Simulation summary

YTa₃O₉ [Pmc2₁] by r2SCAN meta-GGA → mean atomic volume 13.2 Å³/atom
La₂SnTe [P4/mmm] by r2SCAN+rVV10 → mean atomic volume 34.6 Å³/atom
SrGaGeH [P3m1] by r2SCAN+rVV10 → mean atomic volume 18.9 Å³/atom
FeGa₃ [P4₂/mnm] by r2SCAN meta-GGA → mean atomic volume 15.4 Å³/atom [experiment: volume 16.12 Å³/atom (diffraction)]
LiRhIn₂ [Fm-3m] by r2SCAN+rVV10 → mean atomic volume 16.7 Å³/atom
YGaI [P-3m1] by r2SCAN+rVV10 → mean atomic volume 28.6 Å³/atom
CaRhSn₂ [Cmcm] by r2SCAN+rVV10 → mean atomic volume 21.9 Å³/atom
W₂B [I4/mcm] by r2SCAN+rVV10 → mean atomic volume 12.2 Å³/atom [experiment: volume 12.26 Å³/atom (diffraction)]
Sc₃AlO [Pm-3m] by r2SCAN+rVV10 → mean atomic volume 16.6 Å³/atom
ordered ZnTe₀.₀₆₂₅S₀.₉₃₇₅ [I-43m] by r2SCAN meta-GGA → mean atomic volume 20.1 Å³/atom
cristobalite-like BPO₄ by r2SCAN meta-GGA → mean atomic volume 10.5 Å³/atom [experiment: volume 10.38 Å³/atom (diffraction)]
ScAuAl [P-62c] by r2SCAN meta-GGA → mean atomic volume 18.4 Å³/atom